Simulation summary

According to PBE0, trigonal Mg2ZnO3 [P-3m1, #164] has a calculated smallest direct gap of 5.517 eV.
According to PW91, tetragonal ordered In0.5Ga0.5P [P-4m2, #115] (on the lattice of InGaAs2) has a calculated band gap of 0.4 eV. When unstrained In0.5Ga0.5P (phase not stated) is measured, the band gap is 1.8 eV.
According to GGA-PBEsol, Cu2AuAl [Fm-3m] (at 7.5 GPa) has a density of states within about 0.2 eV of the Fermi level of 0.250 states/eV per atom and a mean Fermi velocity of 12.64 10⁵ m/s.
At the rigid-ion Morse (force field) level, tetragonal Ba2ZrTiO6 [P4/mmm, #123] (-0.75% biaxial strain in the (001) plane) shows an energy relative to the unstrained cell of 1.675 meV/atom and a mean in-plane stress, positive in tension of -2.640 GPa.
At the GGA-PBE level, cubic ZnNi2O4 [Fd-3m, #227] (spins alternating (001) planes) shows a magnetic moment of 0.0 μB per atom.
According to SevenNet-l3i5 (machine-learned potential), hexagonal YLuRu6C4 [P6/mmm, #191] (+2.25% biaxial strain in the (0001) plane) has an energy relative to the unstrained cell of 16.89 meV/atom and a mean in-plane stress, positive in tension of 9.439 GPa.
According to GGA-PBE, orthorhombic ZrGe3O8 [C222, #21] (-3% biaxial strain in the (100) plane) has a volume of 12 Å³ per atom.
At the GGA-PBE level, rhombohedral ordered Cd0.2Zn0.8O [R3m, #160] (remark: doubtful: the gap is so narrow that the bands may be inverted) shows an electron effective mass of 0.08 electron masses.
According to PBE+D3, monoclinic B6N5P [Cm, #8] has a formation energy of -0.9 eV per atom.
At the GGA-PBEsol level, monoclinic TaVMoO8 [Cm, #8] (-3% biaxial strain in the (100) plane) shows a volume of 13 Å³ per atom.
According to DFT-LDA, tetragonal MgGeO2 [P4mm, #99] (at 3 GPa) has a hole mass (harmonic mean over directions) of 0.991 m_e.
At the r²SCAN level, wurtzite AlSb shows a volume of 30 Å³ per atom. In the lab, AlSb (F-43m) shows a volume of 28.86 Å³/atom (diffraction).